Calculated properties

| formula | symmetry | theory | average volume per atom [Å^3/atom] | experimental value |
|---|---|---|---|---|
| monoclinic nitrosyl iodide (NOI) | C2/m | r2SCAN+D4 | 24 | - |
| rhombohedral La₈Ru₃I₄ | R3̄m | PBEsol | 32 | - |
| cubic Sc₂Ni₆B | Fm3̄m | PBE | 12 | - |
| RbSb4F13 | P1 | r2SCAN+D3 | 17 | RbSb4F13 (I4/m): volume 16.92 Å³/atom (diffraction) |